{"compound": "Pd3AuSn", "space_group": "C2/c", "system": "(001) surface, 6.9 Å film", "method": "r2SCAN+SOC", "near-Fermi-level density of states (DOS, window half-width ≈ 0.2 eV) [states/eV per atom]": 0.469}
{"compound": "TaPt2SeS4Te", "space_group": "Cm", "method": "LDA", "near-Fermi-level density of states (DOS, window half-width ≈ 0.4 eV) [states/eV per atom]": 0.285}
{"compound": "ordered Cd0.2Zn0.8O", "space_group": "I-4", "system": "N_{O} center (next to 1 Cd and 3 Zn), 1 in every 15 substituted", "method": "r2SCAN+D4", "remark": "doubtful: it includes the strain energy of another functional's geometry", "substitutional energy [eV]": 4.65}
{"compound": "ordered SnSe0.875S0.125", "space_group": "P1", "method": "HSE06", "theoretical electronic band gap [eV]": 1.00}
{"compound": "Te2As2Se", "system": "neutral Te_{Se} center in a sheet, 60-atom simulation cell, with respect to the elemental phases", "method": "HSE06", "remark": "doubtful: it includes the strain energy of another functional's geometry", "ΔEf [eV]": 0.35}
{"compound": "B3Si", "space_group": "C2/m", "system": "Zn substituting for B (site 4 of 4), 1 in 48", "method": "HSE06", "remark": "doubtful: the cells may be in different spin or electronic states, so their differences needn't come from the stated change", "theoretical max. energy gap near EF [eV]": 0.615, "theoretical HOMO-LUMO gap [eV]": 0.615, "expt.": "undoped B3Si (Imma): band gap 2.0 eV (diffuse reflectance)"}
{"compound": "InAlPSb", "space_group": "P3m1", "system": "Bi_{Sb} center (next to 1 Al and 3 In), 1 in every 18 substituted", "method": "PBEsol", "substitutional energy [eV]": 0.49}
{"compound": "Ba2Pt2Al", "space_group": "R-3m", "system": "(11-20) surface, 6.5 Å film", "method": "HSE06", "remark": "doubtful", "near-Fermi-level density of states (DOS, window half-width ≈ 0.2 eV) [states/eV per atom]": 0.532}
{"compound": "Ir5Co", "space_group": "P-62m", "method": "PBEsol", "remark": "not the ground state", "elastic constant C12 [GPa]": 204.9, "elastic constant C13 [GPa]": 243.3, "elastic constant C33 [GPa]": 584.5, "elastic constant C44 [GPa]": 101.5, "Poisson's ratio νH in the Hill approximation": 0.319, "longitudinal acoustic velocity (polycrystalline average) [km s⁻¹]": 5.095}
{"compound": "KRbSn2S3", "space_group": "R-3m", "method": "r2SCAN", "electron effective mass [m₀]": 0.26}
{"compound": "Heusler ZrAu2In", "space_group": "Fm-3m", "system": "Cu_{Au} center, 1 in every 16 substituted", "method": "r2SCAN", "near-Fermi-level density of states (DOS, window half-width ≈ 0.4 eV) [states/eV per atom]": 0.332}
{"compound": "Hf3ZrSe3Te5", "space_group": "P3m1", "system": "Bi substituting for Te (site 1 of 5), 1 in 20", "method": "rVV10", "near-Fermi-level density of states (DOS, window half-width ≈ 0.4 eV) [states/eV per atom]": 0.270}